Calculated properties

formula, symmetry, functional, calculated band gap [eV], measured
hexagonal K3YBi2, P6_3mc, hybrid DFT (HSE06), 0.79, -
tetragonal K2PtBr4, P4/mmm, hybrid DFT (HSE06), 2.81, -
monoclinic LiHgB3O6, P2_1/c, hybrid DFT (HSE06), 5.30, -
rhombohedral K2HfSe3, R-3, hybrid DFT (HSE06), 2.79, -
tetragonal YTiO3Cl, P4/nmm, hybrid DFT (HSE06), 4.07, -
orthorhombic K2PtTe, Cmcm, hybrid DFT (HSE06), 0.63, -
cubic LiZnSb, F-43m, hybrid DFT (HSE06), 1.42, -
r-BN, R3m, G0W0 with spin-orbit coupling, 6.43, "optical gap = 5.95 eV (3-layer polytype, 8 K, micro-photoluminescence)"
tetragonal CdSn4Te5, I4/m, DFT (r2SCAN), 0.00, -
orthorhombic TlAuZrTe3, Cmc2_1, hybrid DFT (HSE06), 0.72, -
SrLaAgBr6, P-6, DD-r²SCANH with spin-orbit coupling, 5.34, -
orthorhombic Nb2S2IBr, Imm2, hybrid DFT (HSE06), 0.92, -